{"compound": "Ti2PtAg", "space_group": "P4/mmm", "method": "PBEsol", "remark": "without LO-TO splitting", "top zone-centre optical mode [1/cm]": 282}
{"compound": "C11b Ti2Pd", "system": "+1.5% equibiaxial strain in (110)", "method": "HSE06", "atomic volume [Å³/atom]": 16.1, "expt.": "unstrained Ti2Pd (I4/mmm): volume = 16.00 Å³/atom (diffraction)"}
{"compound": "Mg4S2SeTe", "space_group": "I-42m", "method": "r²SCAN", "remark": "doubtful", "directional harmonic mean hole mass ⟨1/mh*⟩⁻¹ [m_e]": 1.049}
{"compound": "MgTaPt2", "space_group": "P4/mmm", "method": "PBEsol", "D(E) averaged from about 0.2 eV below to about 0.2 eV above EF [states/eV per atom]": 0.382, "mean Fermi velocity ⟨vF⟩ [10⁵ m/s]": 6.460, "Voigt–Reuss–Hill shear modulus [GPa]": 96.76, "Young's modulus E in the Hill approximation [GPa]": 245.9, "elastic stiffness constant C11 [GPa]": 349.1, "elastic stiffness constant C12 [GPa]": 79.53}
{"compound": "MgCoGe", "space_group": "P4/nmm", "method": "HISS", "minimum optical phonon frequency ω_min at the Γ point (imaginary modes negative) [1/cm]": 158.1}
{"compound": "K2BaPtO4", "space_group": "I-4m2", "method": "MACE-MPA-0 (machine-learned potential)", "compression modulus [GPa]": 47}
{"compound": "Cu2CdGeSe3Te", "space_group": "Cm", "system": "uniaxially strained by +0.5% along [010]", "method": "MACE-MPA-0 (machine-learned potential)", "atomic volume [Å³/atom]": 25.4}
{"compound": "Ta2Ti3C2N3", "space_group": "P3m1", "method": "AM05", "magnetic moment per atom [μB/atom]": 0.00}
{"compound": "PbTe", "space_group": "P42/mnm", "system": "on the lattice of HgTe", "method": "LDA+U+SOC", "calculated energy gap [eV]": 0.00, "expt.": "unstrained PbTe (Fm-3m): band gap = 0.29 eV (powder, diffuse reflectance)"}
{"compound": "ZnGaSbTe", "space_group": "R3m", "method": "PET-MAD-S 1.6 (machine-learned potential)", "minimum optical phonon frequency ω_min at the Γ point (imaginary modes negative) [1/cm]": 44.89, "Tr(κL)/3 at 300 K [W m-1 K-1]": 18.65, "in-plane (⊥ c) lattice thermal conductivity at 300 K [W m-1 K-1]": 18.81, "lattice thermal conductivity in the c direction at 300 K [W m-1 K-1]": 18.35, "isotropic average of the lattice thermal conductivity tensor at 300 K in the absence of isotopic disorder [W m-1 K-1]": 19.26}
{"compound": "GaIn4AsN4", "space_group": "Cm", "method": "PET-OMat-S (machine-learned potential)", "E_f [eV per atom]": 0.01}
{"compound": "ordered LaSe0.75S0.25At", "space_group": "Cm", "method": "r2SCAN+D4", "E_f [eV per atom]": -2.15}
{"compound": "CuAgCoBr4", "space_group": "I-4", "method": "r2SCANh", "calculated energy gap [eV]": 2.39}
{"compound": "FeHCl6", "space_group": "C2/m", "system": "at a pressure of 2 GPa", "method": "SCAN", "magnetic moment per atom [μB/atom]": 0.00}
{"compound": "AlGa2NAs2", "space_group": "Imm2", "system": "+2.25% uniaxial strain along [100], other dimensions held", "method": "LDA", "E(ε) − E(0) [meV per atom]": 5.220, "uniaxial stress (tension positive) [GPa]": 4.253}
{"compound": "Sr2ScPO6", "space_group": "Fm-3m", "method": "HSE06+BSE", "lowest direct exciton binding energy [eV]": 0.744, "n_BSE(589 nm)": 1.997}